Computed values

When HfPdAu (space group Cmmm) is calculated with DFT (r2SCAN), the volume per atom is 18 A^3/atom.
When tetragonal Ca6ZnIn (space group I4/mmm, tetragonal) is calculated with DFT (r2SCAN), the volume per atom is 35 A^3/atom.
When trigonal Ba2YCu2F11 (space group P3_2, trigonal) is calculated with DFT (r2SCAN), the volume per atom is 14 A^3/atom.
When Sr3Ni2Zn9 (space group Immm) is calculated with DFT (r2SCAN), the volume per atom is 19 A^3/atom.
When cubic Ba3Au4Al4 (space group I-43m, cubic) is calculated with DFT (r2SCAN), the volume per atom is 25 A^3/atom.
We ran DFT (r2SCAN) on tetragonal LaRh2SnP (space group P4/nmm, tetragonal) and found that its volume per atom is 20 A^3/atom.
When rhombohedral Ti3TaSe8 (space group R-3m, rhombohedral) is calculated with r2SCAN+rVV10, the volume per atom is 23 A^3/atom.
We ran r2SCAN+rVV10 on monoclinic C14H8Cl2N2O2 (space group P2_1/c, monoclinic) and found that its volume per atom is 11 A^3/atom.
We ran DFT (r2SCAN) on monoclinic Hf2TiNiPd3As4 (space group Pm, monoclinic) and found that its volume per atom is 17 A^3/atom.
When orthorhombic Sr3Pt3Ga8 (space group Immm, orthorhombic) is calculated with DFT (r2SCAN), the volume per atom is 20 A^3/atom.
We ran r2SCAN+rVV10 on monoclinic C3H3KO3 (space group P2_1/c, monoclinic) and found that its volume per atom is 12 A^3/atom. In experiments on it, the volume is 12.86 Å³/atom (diffraction).
We ran DFT (r2SCAN) on BaSrCu2As4 (space group Amm2) and found that its volume per atom is 22 A^3/atom.
When monoclinic Ag5MnCl12 (space group C2/m, monoclinic) is calculated with r2SCAN+rVV10, the volume per atom is 23 A^3/atom.
We ran DFT (r2SCAN) on orthorhombic Ti3Ni4P4 (space group Immm, orthorhombic) and found that its volume per atom is 12 A^3/atom.
When monoclinic Ti4Ni3Pt2 (space group C2/m, monoclinic) is calculated with DFT (r2SCAN), the volume per atom is 14 A^3/atom.
When monoclinic Mg7Zn2Ga2 (space group C2/m, monoclinic) is calculated with DFT (r2SCAN), the volume per atom is 20 A^3/atom.
We ran DFT (r2SCAN) on tetragonal Ni5SnSb (space group P4/mmm, tetragonal) and found that its volume per atom is 14 A^3/atom.
We ran r2SCAN+U+rVV10 on monoclinic CsRb2MoCl8 (space group P2/m, monoclinic) and found that its volume per atom is 29 A^3/atom.
When orthorhombic NaGaBr4 (space group Pnma, orthorhombic) is calculated with r2SCAN+rVV10, the volume per atom is 31 A^3/atom.
When monoclinic C15H14N2O (space group P2_1, monoclinic) is calculated with r2SCAN+rVV10, the volume per atom is 9 A^3/atom.
We ran r2SCAN+rVV10 on orthorhombic Cs2TcP2 (space group Ibam, orthorhombic) and found that its volume per atom is 32 A^3/atom.
We ran DFT (r2SCAN) on tetragonal La4Co2Ni (space group I-42d, tetragonal) and found that its volume per atom is 24 A^3/atom.
When orthorhombic FeCo5 (space group Cmmm, orthorhombic) is calculated with DFT (r2SCAN), the volume per atom is 11 A^3/atom.
We ran DFT (r2SCAN) on monoclinic Ag2Zr(BO3)2 (space group C2/m, monoclinic) and found that its volume per atom is 12 A^3/atom.